Simulation summary

Calculations on rhombohedral Sr2Ca2Zn3(0001) surface (space group R-3m, rhombohedral) (8.8 Å slab) with PBEsol yield a computed energy gap of 0.00 eV. With PBEsol, we obtain for tetragonal Rb2VF2Br4(101) surface (space group I4/mmm, tetragonal) (11.6 Å slab) a computed energy gap of 0.43 eV. Calculations on alpha-tin(311) surface (space group Fd-3m, cubic) (H-terminated 9.9 Å slab) with HSE06 yield a computed energy gap of 1.28 eV. In experiments on bulk Sn (α, Fd-3m), the band gap is 0.0 eV (300 K). Calculations on a (101) film of CaCu4Zn2 (about 8 Å thick (on the ordered crystal's own axes)) with LDA yield a computed energy gap of 0.00 eV. Calculations on the (010) surface of In2ZrF6 (space group C2/m) (3.9 Å film) with BEEF-vdW yield a computed energy gap of 4.10 eV. With PBEsol, we obtain for tetragonal HfRhNiZn(100) surface (space group I-4m2, tetragonal) (6.0 Å slab) a computed energy gap of 0.00 eV. With HSE06, we obtain for orthorhombic TaRu3Co2Al4(010) surface (space group Amm2, orthorhombic) (4.2 Å slab) a computed energy gap of 0.00 eV. With HSE06, we obtain for the (001) surface of VAu8 (space group I4/mmm) (8.0 Å film) (remark: not the ground state) a computed energy gap of 0.00 eV. With HSE12s+SOC, we obtain for FeB-type titanium monosilicide (space group Pnma, orthorhombic) a computed energy gap of 0.00 eV. In the lab, it shows a band gap of 0 eV (metallic, no gap). Calculations on monoclinic Bi2InS4Cl(010) surface (space group C2/m, monoclinic) (5.8 Å slab) with r2SCAN yield a computed energy gap of 1.52 eV. With HSEsol, we obtain for hexagonal magnesium cyanamide (space group P63/mmc, hexagonal) a computed energy gap of 4.96 eV. Calculations on the (110) surface of Cu2SiS3 (space group Cmc21) (5.4 Å film) with HISS yield a computed energy gap of 2.53 eV. In the lab, bulk Cu2SiS3 (Cc) shows a band gap of 2.56 eV (powder). Calculations on the (110) surface of rock-salt PbTe (space group Fm-3m) (13.7 Å film) with PBE0@PBE yield a computed energy gap of 1.92 eV. Measurements on bulk PbTe (Fm-3m) find a band gap of 0.31 eV (direct). Calculations on TaTiRu4Rh2Al4 (space group I4mm) with r2SCAN yield a computed energy gap of 0.00 eV. Calculations on the (100) surface of RuNiCuAl2 (space group I4mm) (4.4 Å film) with HSE06 yield a computed energy gap of 0.00 eV. With HSE06, we obtain for a (010) film of Ca2Pt2Cd (thickness ~9 Å, Ni replacing the outermost Pt atoms) a computed energy gap of 0.00 eV. With HSE06, we obtain for a (110) film of HfPdCu (slab thickness of about 7 Å) a computed energy gap of 0.00 eV. With HSE06, we obtain for the (100) surface of KAuTe2 (space group P4/mbm) (16.1 Å film) a computed energy gap of 1.42 eV. With HSE06, we obtain for monoclinic Co3PtNi2 (space group C2/m, monoclinic) a computed energy gap of 0.00 eV. Calculations on orthorhombic SnPb3Se2Te2 (space group Imm2, orthorhombic) with HSE06 yield a computed energy gap of 0.31 eV. Calculations on orthorhombic Cd6S5Se (space group C222, orthorhombic) with AM05 yield a computed energy gap of 1.14 eV. With LDA, we obtain for hexagonal Hf2AlB6(10-10) surface (space group P6/mmm, hexagonal) (18.5 Å slab) a computed energy gap of 0.00 eV. With HSEsol, we obtain for orthorhombic Ba2HfOS3(010) surface (space group Immm, orthorhombic) (5.0 Å slab) a computed energy gap of 3.58 eV. Calculations on hexagonal PdAg(11-20) surface (space group P-6m2, hexagonal) (4.2 Å slab) with optB88-vdW yield a computed energy gap of 0.00 eV.